YIr2Si2 [I4/mmm], at 6 GPa | SevenNet-0 (machine-learned potential) | lowest optical phonon at the zone centre (negative if imaginary): 101.2 cm⁻¹
titanium tin oxide Ti₃SnO₈ [C2/m], (001)-plane biaxial strain: +2.4% | HSEsol | computed smallest direct gap: 3.179 eV
indium gallium aluminum oxide In₂GaAlO₆ [Cm], ε_[010] = -1%, uniaxial | DFT (PBEsol) | lattice constant a: 12.19 Å | lattice constant b: 3.096 Å | lattice constant c: 6.404 Å | density: 6.046 g/cm³ | mean distance to the nearest neighbour: 1.932 Å | shortest distance from In to its first shell of neighbours: 1.992 Å
lutetium gallium scandium sulfide Lu₂GaScS₆ [P6̄m2] | DFT-LDA | lowest optical phonon at the zone centre (negative if imaginary): -122.2 cm⁻¹
yttrium iron nickel carbide YFeNi₄C₈ [F4̄3m], constrained to the YFeNi₄O₈ lattice | DFT (PBE) | mean distance to the nearest neighbour: 1.884 Å | mean distance from the C site to its 4 nearest neighbours: 1.872 Å
nickel gallium oxide NiGa₂O₄ [R3m] | DFT (PBE) | volume: 10.6 Å³/atom
1T-SnSe₂ | DFT (PBEsol) | computed band gap: 0.26 eV [lab value: band gap 1.2 eV (300 K, optical absorption)]
cadmium chloride CdCl₂ [R3̄m], (0001)-plane biaxial strain: +2% | DFT-LDA | energy relative to the unstrained cell: 3.955 meV/atom | mean in-plane stress, positive in tension: 1.330 GPa
NbW2MoSe8 [P3m1], at 4 GPa | DFT-LDA | density of states within about 0.4 eV of the Fermi level: 0.220 states/eV per atom
strontium titanium tin oxide Sr₂TiSnO₆ [I4/m] | DFT (PBEsol) (remark: without LO-TO splitting) | highest zone-center phonon: 784 cm-1
Mg₂SnSiN₄ [I4̄] | DFT (PBEsol) | hole mass (harmonic mean over directions): 1.062 m_e | shear modulus (Hill average): 76.63 GPa | Young's modulus (Hill average): 196.8 GPa | elastic constant C11: 226.7 GPa | elastic constant C12: 103.3 GPa
In3GaTe2Se2 [P3m1] | PBE+D3(BJ) | lowest optical phonon at the zone centre (negative if imaginary): 17.04 cm⁻¹